Calculated properties

compound	symmetry	case	functional	remark	result	measured
CdSnS2	P4mm	at 1 GPa	SCAN	-	density of states within about 0.2 eV of the Fermi level 0.097 states/eV per atom	-
ordered LiTa$_{0.5}$Nb$_{0.5}$S$_3$	R3	-	MACE-MPA-0 (machine-learned potential)	without LO-TO splitting	top optical phonon 378 cm-1	-
GaLiMg$_{14}$	Amm2	-	PBEsol	-	density 1.999 g/cm³; mean distance to the nearest neighbour 3.056 Å; lattice constant a 10.04 Å; lattice constant b 6.323 Å; lattice constant c 10.91 Å; mean distance from the Ga site to its 12 nearest neighbours 3.090 Å	-
BGaP$_2$	P3m1	-	PET-OMAD-S (machine-learned potential)	-	shear modulus (Hill average) 65.72 GPa; Young's modulus (Hill average) 164.2 GPa; elastic constant C11 190.6 GPa; elastic constant C12 62.76 GPa; elastic constant C13 51.56 GPa; elastic constant C33 281.1 GPa	-
demicheleite-(Cl) (BiClS)	Pnma	-4.5% uniaxial strain along [010]	PBE+D3(BJ)	-	volume 24.8 Å³/atom	unstrained BiClS (Pnma): volume = 25.33 Å³/atom (diffraction)
ordered Sn$_{0.5}$Ge$_{0.5}$S$_2$	-	2D slab, on the lattice of SnGeSe4	PBE	-	theoretical band gap 0.99 eV	-
HgTe	P6$_3$mc	-	PBEsol	-	lowest optical phonon at the zone centre (negative if imaginary) 17.02 cm⁻¹	-
Bi$_2$CaMg$_2$	P$\bar{3}$m1	-	GLLB-SC	-	theoretical band gap 1.42 eV	-